{"compound": "YAg", "space_group": "Pm-3m", "method": "rVV10", "average volume per atom [Å^3/atom]": 24, "measured": "volume 23.70 Å³/atom (diffraction)"}